Ba2Sr2Ti2Te7Se (P1)
functional: HSE06 hybrid DFT
density: 4.937 g/cm³
average distance from each atom to its closest neighbor: 2.775 Å
a-axis length: 7.541 Å
cell parameter along the b axis: 7.549 Å
unit-cell edge length c: 9.429 Å
mean nearest-neighbour (NN) separation for selenium: 2.361 Å

GaAl5P5As (Cm)
functional: DFT (PBEsol)
harmonic average of the effective mass of holes over crystal directions: 0.330 mₑ
VRH shear modulus G: 45.57 GPa
E_VRH: 115.8 GPa
ν_H: 0.270
theoretical Vickers hardness (H_v, empirical model): 6.881 GPa

germanium carbide (GeC) (R-3m), +3% biaxial strain in the (10-10) plane
functional: WC
E_strained − E_unstrained: 25.32 meV/atom
avg. in-plane stress (+ = tension): 10.90 GPa

VCu2 (Cmcm)
functional: WC
remark: doubtful: it includes the strain energy of another functional's geometry
ΔH_f: 0.2 eV atom⁻¹

CsCl-type PdCu, -0.5% biaxial strain in the (111) plane
functional: SCAN
computed VBM–CBM gap: 0.0 eV
experiment: unstrained PdCu (Pm-3m): band gap = 0 eV (metallic, no gap)

Mg2SnZnO4 (Pmm2)
functional: vdW-DF-cx
remark: without LO-TO splitting
highest phonon wavenumber at q = 0 (without LO–TO splitting): 526 1/cm

HfAuZnIn (F-43m)
functional: DFT-LDA
DOS within ~0.2 eV of E_F: 0.296 states/eV per atom

V2Ru2PtAu3 (Fmmm)
functional: SevenNet-l3i5 (machine-learned potential)
elastic-constant Debye temperature T_D: 234.1 K

Y2TeSe (R3m), -1.5% uniaxial strain along [11-20]
functional: HSE06 hybrid DFT
computed VBM–CBM gap: 0.0 eV

CaCuCN (P4/nmm)
functional: DFT-LDA
computed VBM–CBM gap: 0.0 eV

zinc-blende carborundum, +4.5% biaxial strain in the (111) plane
functional: MEAM (force field)
E_strained − E_unstrained: 55.62 meV/atom
avg. in-plane stress (+ = tension): 18.18 GPa

Ag2ZnGeS2Se2 (Fmm2)
functional: PET-OMAD-S (machine-learned potential)
V/N: 22 Å³ per atom

SrCaPt2Zn (Imm2)
functional: HSE06 hybrid DFT
lowest optical-branch frequency at the BZ center (negative for an imaginary mode): 84.35 1/cm

elemental sodium (Na) (Im-3m), -1.5% biaxial strain in the (111) plane
functional: r2SCAN meta-GGA
electrical resistivity at 300 K: 3 μΩ-cm
experiment: unstrained Na (Im-3m): resistivity = 4.88 μΩ cm (298 K)

Nb2Mo2CN3 (Pm)
functional: DFT (PBEsol)
bulk modulus: 355 GPa

CuSc3As2Te2 (P-4m2)
functional: BEEF-vdW
ΔH_f: -0.8 eV atom⁻¹